First-principles data

cubic SnAuTi in F-43m; DFT-r2SCAN; volume 21.3 A^3/atom
SnSe in P3m1; DFT-HSE06; calculated band gap E_g 0.00 eV; vs observed: SnSe (orthorhombic GeS type, Pnma): band gap = 0.9 eV
K2CuMoF6 in P-3m1; r2SCANh; largest site-resolved magnetic moment 1.66 μB; net magnetization 0.00 T; energy advantage of parallel spin alignment over the best alternative arrangement -9 meV per magnetic atom
hexagonal Pt3Ir6Ca2B6 in P6/mmm; DFT-r2SCAN; ΔH_f -0.52 eV per atom
tetragonal Mn3Rb2Cl12 in P-4; DFT-PBE; volume 29.5 A^3/atom
monoclinic Pt5Ir2Ni7Ta6 in Cm; DFT-r2SCAN; ΔH_f -0.56 eV per atom
InS in C2/c; DFT-PBE; volumetric mass density 4.32 g/cm3; energy relative to competing phases 6 meV per atom; cohesive energy 3.22 eV per atom; vs observed: InS (Pnnm): density = 5.18 g/cm³
SiNBr in Iba2; DFT-r2SCAN; net magnetic moment μ 0.00 Bohr magnetons per atom
rhombohedral CsTaB2O6 in R-3m; DFT-r2SCAN; volumetric mass density 5.01 g/cm3; energy relative to competing phases 19 meV per atom; cohesive energy 6.58 eV per atom
orthorhombic PbIrSr5Ge in Fmmm; DFT-r2SCAN; net magnetic moment μ 0.00 Bohr magnetons per atom
monoclinic Ca2C3 in C2/m; DFT-r2SCAN; volumetric mass density 2.66 g/cm3; cohesive energy 5.67 eV per atom
NiMn2F6 in P-1; r2SCAN+U; volume 12.4 A^3/atom